Task: estimate the PET-OMAD-S (machine-learned potential) result for Si5C3Ge2 (R3m).
Answer: bulk modulus B0 127 GPa

Q: What does DFT (PBE) give for GaAlN2 (P3m1) (+1% biaxial strain in the (0001) plane)?
A: The computed smallest valence-to-conduction band gap at the same k-point is 2.504 eV.

Task: estimate the DFT (PBE) result for magnesium metasilicate (MgSiO3) (Cm).
Answer: computed band-gap energy 1.25 eV
In experiments on MgSiO3 (enstatite, Pbca), the band gap is 8.8 eV (300 K, normal-incidence specular reflectance).

Q: What does PBE+U give for KCoVO4 (Pnma)?
A: The maximum local spin moment is 2.680 Bohr magnetons.

Q: What does DFT (PBEsol) give for Ba2ZrTiO6 (P4/mmm)?
A: The lattice constant a is 5.756 angstrom, the lattice constant c is 4.106 angstrom, the D_calc is 6.222 g cm⁻³, the avg. NN distance rNN is 2.177 angstrom, the smallest first-neighbour distance of barium is 2.878 angstrom and the maximum first-shell bond length around barium is 2.891 angstrom.

Task: estimate the PBE+D3(BJ) result for CuSn2ZnO4 (P4mm).
Answer: near-Fermi-level density of states (DOS, window half-width ≈ 0.2 eV) 0.233 states/eV per atom

Task: estimate the PBE+U result for CaSmCoO4 (Cmc21).
Answer: lattice constant a 5.231 angstrom, unit-cell parameter b 11.76 angstrom and lattice constant c 5.412 angstrom

Q: What does DFT (PBEsol) give for gallium nitride (GaN) (+2% biaxial strain in the (0001) plane)?
A: The mean atomic volume is 12.2 Å3/atom.
Measurements on unstrained GaN (P63mc) find a volume of 11.52 Å³/atom (diffraction).

Q: What does DFT (PBE) give for cobalt (Co) (Fm-3m)?
A: The near-Fermi-level density of states (DOS, window half-width ≈ 0.2 eV) is 1.173 states/eV per atom, the avg. Fermi velocity vF is 3.733 10⁵ m/s, the degree of spin polarisation around EF is -73.60 % and the maximum local spin moment is 1.693 Bohr magnetons.
In the lab, Co (cubic close-packed (fcc), nanocrystalline, Fm-3m) shows an ordered moment of 1.8 μB (film, 21.6 nm, for Co, 300 K, SQUID magnetometry).

Q: What does DFT (PBEsol) give for Ni2GeSi (P21/m) (-1.2% uniaxial strain along [100])?
A: The near-Fermi-level density of states (DOS, window half-width ≈ 0.2 eV) is 0.286 states/eV per atom and the σ (uniaxial, tension positive) is -1.972 GPa.

Task: estimate the optB88-vdW result for BiNbTe4 (Imma) (-1% biaxial strain in the (010) plane).
Answer: strain-induced change in total energy 0.899 meV atom⁻¹ and mean in-plane stress σ∥ (positive = tensile) -0.403 GPa

Q: What does DFT (PBE) give for HfSi3C2Ge2 (P3m1) (remark: doubtful: it includes the strain energy of another functional's geometry)?
A: The formation energy from the elements is 0.10 eV atom⁻¹.

Task: estimate the rev-vdW-DF2 result for CaZnGeBi2 (P-6m2).
Answer: near-Fermi-level density of states (DOS, window half-width ≈ 0.2 eV) 0.419 states/eV per atom

Q: What does DFT (PBE) give for PbSrZr2O6 (Amm2) (remark: doubtful)?
A: The electron effective mass is 0.92 m0.

Q: What does rigid-ion Morse (force field) give for BST50 (BaSrTi2O6) (I4mm) (+1.5% shear strain between [001] and [100]) (remark: doubtful)?
A: The strain-induced change in total energy is 1.124 meV atom⁻¹ and the τ_shear is 1.926 GPa.

Q: What does vdW-DF give for FeMnSSe (R3m) (+2.4% biaxial strain in the (10-10) plane, other dimensions held)?
A: The avg. Fermi velocity vF is 2.749 10⁵ m/s and the maximum local spin moment is 3.758 Bohr magnetons.